Computed values

GLLB-SC gives BeCd₃S₂Se₂ [P3m1] (+1% biaxial strain in the (11-20) plane, other dimensions held) a theoretical smallest direct gap of 1.882 eV. GFN1-xTB (tight binding) gives ZrTi3Se8 [P-4m2] (+2% biaxial strain in the (100) plane, other dimensions held) (remark: doubtful: the gap is so narrow that the bands may be crossed or inverted) a theoretical smallest direct gap of 0.019 eV. PBEsol predicts that a 2D sheet of PbBi₂Se₄ has a theoretical smallest direct gap of 1.060 eV. PBEsol gives LiNbO3-type magnesium metasilicate a theoretical smallest direct gap of 5.097 eV. Measurements on MgSiO3 (enstatite, Pbca) find a band gap of 8.8 eV (300 K, normal-incidence specular reflectance). HSE06@PBE predicts that GeSi₇ [C2/m] (-1.5% biaxial strain in the (010) plane) has a theoretical smallest direct gap of 1.066 eV. PBEsol predicts that Mg6ZnO7 [C2/m] (+0.5% biaxial strain in the (100) plane) has a theoretical smallest direct gap of 3.935 eV. GW (G0W0@PBE) predicts that GeSiO₄ [Cmmm] (-1.5% uniaxial strain along [100]) has a theoretical smallest direct gap of 5.654 eV. HSE06 gives In₂ScGaO₆ [P6̄m2] a theoretical smallest direct gap of 3.673 eV. PBEsol predicts that K2SnCl6 [Fm-3m] (at 1 GPa) has a theoretical smallest direct gap of 2.231 eV. PBEsol predicts that MgHg₂S₃ [Pmn2₁] has a theoretical smallest direct gap of 0.267 eV. r²SCAN gives HfSn2SiO8 [Pmmm] (+2% biaxial strain in the (001) plane, other dimensions held) a theoretical smallest direct gap of 1.995 eV. PW91 gives CuAu-ordered GaAlN₂ [P4̄m2] a theoretical smallest direct gap of 2.653 eV. r²SCAN+rVV10 predicts that ditin trioxide [Cmcm] has a theoretical smallest direct gap of 2.110 eV. MS2 predicts that a sheet of LaLuGeI2 has a theoretical smallest direct gap of 0.522 eV. HSE06@PBE gives K₂Hg₃Ge₂S₈ [C2] a theoretical smallest direct gap of 3.025 eV. HSEsol gives Rb₃CuO₂ [R3̄c] a theoretical smallest direct gap of 2.908 eV. PBE0 predicts that Al₂AsP [R3m] has a theoretical smallest direct gap of 3.662 eV. HSE06@PBE gives lutetium oxysulphide [P3̄m1] a theoretical smallest direct gap of 4.154 eV. Experiment gives Lu2O2S (P-3m1) an optical gap of 4.48 eV (at an unstated temperature, by diffuse reflectance, on a powder). LDA predicts that HfSiC₂ [P6₃mc] (+1.5% biaxial strain in the (0001) plane) has a theoretical smallest direct gap of 1.014 eV. r²SCAN+rVV10 predicts that AlGa₂N₃ [P6̄m2] has a theoretical smallest direct gap of 2.060 eV. Experiment gives AlGa2N3 (alloy, P63mc) a band gap of 4.09 eV (film, photoluminescence peak). HSE06@PBE gives BaCa₂As₂ [P3̄m1] a theoretical smallest direct gap of 2.219 eV. HSE06@PBE gives Be₁₀ZnCdO₁₂ [P1] (+1% biaxial strain in the (010) plane) a theoretical smallest direct gap of 4.915 eV. HSE06 gives InScN2 [P3m1] (at 12 GPa) a theoretical smallest direct gap of 2.197 eV. HSE06@PBE predicts that corderoite (Hg₃S₂Cl₂) [I2₁3] (at 1 GPa) has a theoretical smallest direct gap of 3.030 eV. Experiment gives Hg3S2Cl2 (I213) at ambient pressure an optical gap of 3.2 eV. HSE06@PBE gives a sheet of In3GaS4 (on the lattice of In3GaSe4) a theoretical smallest direct gap of 2.116 eV. PBE+U predicts that tetragonal lead(II) titanate (remark: doubtful: it relaxed to a cell whose proportions differ from the given one's by over 8%) has a theoretical smallest direct gap of 2.902 eV. revPBE+D3 predicts that SnSiO₄ [P2₁/c] (-2.4% biaxial strain in the (001) plane) has a theoretical smallest direct gap of 2.323 eV. r²SCAN predicts that Ga₃AlN₄ [Cm] (on the lattice of In3AlN4) has a theoretical smallest direct gap of 1.177 eV. Experimentally, Ga3AlN4 (alloy, P63mc) has a band gap of 3.95 eV (film, 106 nm, 300 K, spectroscopic ellipsometry). PBE+D3(BJ) gives Mo₃WSe₈ [Pmm2] a theoretical smallest direct gap of 1.038 eV. HSE06 gives Sn₃Ge₄SeTe₆ [Cm] a theoretical smallest direct gap of 0.575 eV. HSE06 predicts that TiSn₃S₇Se [P3m1] (-1.5% uniaxial strain along [11-20]) has a theoretical smallest direct gap of 0.876 eV. PBE+SOC predicts that rutile GeO2 [P42/mnm] has a theoretical smallest direct gap of 1.623 eV. In experiments on it, the band gap is 4.6 eV (rutile, single crystal, spectroscopic ellipsometry).